| crystal | space group | system | method | calculated VBM–CBM gap [eV] | experimental value |
|---|---|---|---|---|---|
| rhombohedral BaAl₂SnO₆ | R3 | on the lattice of PbAl2SnO6 | BLYP | 1.82 | - |
| hexagonal Sc₂InAlO₆ | P-6m2 | - | revPBE | 2.65 | - |
| rhombohedral PbSiO₃ (lead(II) metasilicate) | R32 | - | GW (G0W0 from PBEsol) | 1.30 | - |
| TaNbVN3 | Pm | +2.4% biaxial strain in the (100) plane | GGA-PBE | 0.00 | - |
| monoclinic ordered GeS₀.₅Se₀.₅ | P2₁/m | -1.6% uniaxial strain along [100] | GW (G0W0 from PBE) | 1.11 | unstrained GeS0.5Se0.5 (alloy, Pnma): band gap 1.38 eV (polarised absorption and photoreflectance) |
| orthorhombic Sc₂Ru₃Cu₃C₂ | Pmmm | - | GGA-PBE | 0.00 | - |
| orthorhombic LaTaO₄ (lanthanum orthotantalate) | Cmmm | - | r2SCAN0 | 4.91 | - |
| rhombohedral Li₂NbBiO₆ | R-3 | +2.4% biaxial strain in the (0001) plane | HSE06@PBE | 2.87 | - |
| CdInS2Br | C2/m | - | r2SCAN+D3(BJ) | 1.83 | - |
| trigonal WMoSe₂Te₂ | P3m1 | - | PBE0 | 1.67 | - |
| CuPt-type GaAs₀.₅Sb₀.₅ | - | Pm order with 50% unlike pairs | GGA-PBE | 0.00 | GaAs0.5Sb0.5 (alloy, F-43m): band gap 0.81 eV |
| rhombohedral BiIn₂GaO₆ | R3 | - | DFT-LDA | 1.51 | - |
| trigonal Ti₃Ta₃C₄Si₂ | P3m1 | -1.6% biaxial strain in the (0001) plane | GGA-PBE | 0.00 | - |
| monoclinic YGaAlN₃ | Cm | - | HSE06@PBE | 3.72 | - |
| GeS₂ (germanium disulphide) | - | isolated sheet, +1.5% uniaxial strain in its plane, at right angles to a shortest lattice vector | HSE06@PBE | 2.44 | - |
| trigonal InGa₃Te₂Se₂ | P3m1 | +2% biaxial strain in the (0001) plane | r2SCAN+rVV10 | 0.32 | - |
| marcasite-type osmium diphosphide | - | +1% uniaxial strain along [100] | HSE | 1.48 | unstrained OsP2 (Pnnm): band gap 1.13 eV (powder, 298 K, diffuse reflectance) |
| rhombohedral Ga₂Al₂BP₅ | R3m | -1.5% uniaxial strain along [11-20] | r²SCAN | 0.95 | - |
| rhombohedral ordered Ca₀.₅Sr₀.₅F₂ | R-3m | - | HSE06@PBE | 9.12 | - |
| trigonal NbMoSe₂S₂ | P3m1 | P3m1 order with 20% unlike pairs | DFT-LDA | 0.00 | - |
| Ta3Si | P42/n | +0.8% uniaxial strain along [001] | GGA-PBEsol | 0.00 | unstrained Ta3Si (A15, Pm-3n): band gap 0 eV (a metal, no gap) |
| SrCeO3 | P3m1 | -4.5% biaxial strain in the (0001) plane, other dimensions held | HSE | 3.75 | - |
| Mo2SSe2Te | P3m1 | +1.5% biaxial strain in the (0001) plane | HSE06@PBE | 0.78 | - |
| monoclinic ordered Si₀.₅Ge₂.₅N₄ | Pm | -0.8% biaxial strain in the (001) plane | GGA-PBEsol | 2.44 | - |